Formula & Symmetry & Case & Method & Remark & Result & lab value \\
\hline
Bi$_{2}$Ti$_{2}$O$_{7}$ (bismuth pyrotitanate) & C2/m & substitutional Al on the Ti site, in the growth limit that most favours this defect & r2SCAN with HSE06 band edges & further charges may be stable & energy of defect formation with the Fermi level at the gap centre 0.06 eV & - \\
Ba$_{2}$CoSbO$_{6}$ & I4/mmm & - & r2SCAN+U & - & mean Bader effective charge Q$_{B}$ of O -1.32 e & - \\
Sr$_{2}$CuSi & Amm2 & - & r2SCAN meta-GGA & - & energy above the convex hull 54 meV/atom; cohesion energy 3.34 eV per atom; N(E$_{F}$) 0.45 per eV per atom; γ$_{band}$ 4.24 mJ/(mol K²); calculated density 3.93 g/cm^3 & - \\
CrZrTe4 & P2/m & - & r2SCAN with spin–orbit coupling & - & orbital magnetic moment of chromium with spins along [1 0 0.80] 0.037 μ_B; orbital magnetic moment of zirconium with spins along [1 0 0.80] 0.008 μ_B; orbital moment μ$_{L}$ of Cr for b-axis magnetisation 0.037 μ_B; orbital moment μ$_{L}$ of Zr for b-axis magnetisation 0.012 μ_B & - \\
P21/m TaSe3(10-1) on P-62m TaN(11-20) & - & - & r2SCAN+rVV10 & this method missed its lab check & shortest distance across the interface 3.08 Å; contact potential difference Φ(TaSe$_{3}$) − Φ(TaN) 0.10 eV & - \\
In$_{8}$GaSn$_{2}$ & Immm & - & r2SCAN meta-GGA & - & energy above the convex hull 80 meV/atom & - \\
LaCuOS (lanthanum copper oxysulfide) & P4/nmm & neutral vacant La site, La-rich chemical potentials & r2SCAN meta-GGA & ends as another defect, in which one Cu atom has left its own site and ends 1.1 Å from the empty one & defect formation enthalpy ΔH$_{f}$ 7.80 eV & - \\
Au$_{2}$In$_{3}$ & P6$_{3}$/mmc & 197Au Mössbauer spectrum & r2SCAN meta-GGA & - & QS(Au) -1.33 mm/s; main component V$_{zz}$ of the EFG tensor at Au -12.5 ×10²¹ V/m²; EFG asymmetry parameter η at the Au site 0.00 & - \\
CsAcHgTe$_{3}$ & Cmcm & - & r2SCAN+rVV10 & - & main component V$_{zz}$ of the EFG tensor at Hg -17.0 ×10²¹ V/m²; EFG asymmetry parameter η at the Hg site 0.34 & - \\
Zr3Pd4Bi4 & I-42m & - & GW (G₀W₀@r2SCAN) & - & calculated band gap E$_{g}$ 0.51 eV & - \\
cubic ThN(100) contact on orthorhombic CsPbBr$_{3}$(010) & - & - & r2SCAN+rVV10 with HSE06 band edges & this method failed a lab check: a barrier's change between two metals on one substrate & Schottky barrier to the conduction band 0.64 eV & - \\
Ba8Pd2PtAu & P2/m & - & r2SCAN meta-GGA & - & elastic stiffness C33 30.9 GPa & - \\
Co$_{2}$VGa & Fm$\bar{3}$m & - & r2SCAN0 & - & enthalpy of formation -0.38 eV per atom & formation enthalpy = -113 kJ/mol (at 298 K, by direct synthesis calorimetry) \\
rhombohedral LaAlO3 & R-3c & N on O's site next to a vacancy of O & HSE06 hybrid DFT & - & E$_{bind}$ for E$_{F}$ = E$_{v}$ + E$_{g}$/2 (isolated defects minus complex) 0.58 eV; E$_{bind}$ for n-type limit, E$_{F}$ = E$_{c}$ (isolated defects minus complex) 0.18 eV & - \\
Fe4Al3B2 & P4/mmm & neutral Al vacancy, site 4o at 0.16 0.5 0.5, Al-rich & r2SCAN meta-GGA & - & unrelaxed E$_{form}$ 3.23 eV & - \\
Na2C2O4 & P21/c & holes & HSE06 with spin–orbit coupling & - & peak relaxation-time-normalized power factor at 600 K 29 ×10¹⁰ W/(m K² s); peak relaxation-time-normalized power factor at 900 K 26 ×10¹⁰ W/(m K² s) & - \\